Calculated properties

cubic diamond (C), under uniaxial strain of -1% in the [001] direction / non-SCC DFTB (tight binding) / atomic volume 5.6 Å³ per atom; vs measured: unstrained C (Fd-3m): volume 5.67 Å³/atom (diffraction)
L10 PdZn in P4/mmm, under uniaxial strain of +2% in the [100] direction / MACE-MPA-0 (machine-learned potential) / energy difference ΔE with respect to the unstrained lattice 1.030 meV/atom / uniaxial tensile stress (negative in compression) 0.903 GPa
rhombohedral NbSSe in R3m, biaxially strained by +1.6% in the (0001) plane, cell otherwise fixed / PBE+D3(BJ) / DOS within ~0.2 eV of E<sub>F</sub> 0.938 states/eV per atom / average electron speed at the Fermi level 2.193 10⁵ m/s / energy difference ΔE with respect to the unstrained lattice 6.439 meV/atom / average in-plane normal stress (+ tensile, − compressive) 3.347 GPa
tetragonal SrZrO3 in I4/mcm / DFT (PBE) / density 5.317 g/cc / mean nearest-neighbour distance 2.208 angstrom / unit cell dimension a 5.809 angstrom / unit-cell edge length c 8.396 angstrom / mean distance d<sub>avg</sub> of the 6 nearest atoms from the Zr site 2.105 angstrom; vs measured: density 5.3 g/cm³ (tetragonal perovskite, 1173 K, theoretical density), a = 5.85, c = 8.295 Å (tetragonal, high-temperature form, above 900 C)
hexagonal ThPt<sub>5</sub> in P6/mmm / PET-OMat-S (machine-learned potential) / lowest Γ-point phonon frequency excluding acoustic modes (imaginary reported as negative) 17.34 cm^-1
Sn4SiC3 in Pmm2, at 1.5 GPa / rVV10 / DOS within ~0.2 eV of E<sub>F</sub> 0.353 states/eV per atom
rhombohedral Ga<sub>2</sub>ScInO<sub>6</sub> in R3, -2% (0001) biaxial strain / DFT (PBEsol) / atomic volume 10.6 Å³ per atom
tetragonal AuInSn<sub>2</sub> in P4mm, +1% (001) biaxial strain / DFT (PBEsol) / unit-cell edge length c 7.998 angstrom / density 9.773 g/cc / mean nearest-neighbour distance 3.040 angstrom / min. Au–1NN distance 2.958 angstrom / longest Au–neighbour distance in the first coordination sphere 3.421 angstrom / ε<sub>⊥</sub> (normal to the (001) plane) -1.746 %
trigonal BaSrSi<sub>4</sub> in P-3m1 / PBE+D4+U / DOS within ~0.2 eV of E<sub>F</sub> 0.288 states/eV per atom
monoclinic K<sub>2</sub>BiSbTe<sub>4</sub> in C2/m / DFT (PBEsol) (remark: without LO-TO splitting) / highest-frequency Γ mode without LO–TO splitting 146 cm^-1
monoclinic SnSiO<sub>4</sub> in P2<sub>1</sub>, under uniaxial strain of +1.2% in the [100] direction / r2SCAN meta-GGA / unit cell dimension a 5.386 angstrom / cell length b 4.243 angstrom / unit-cell edge length c 7.712 angstrom / density 3.973 g/cc / mean nearest-neighbour distance 1.736 angstrom / min. Si–1NN distance 1.613 angstrom
AlN in F-43m / PET-OMAD-S (machine-learned potential) / atomic volume 10.5 Å³ per atom; vs measured: AlN (P63mc): volume 10.43 Å³/atom (diffraction)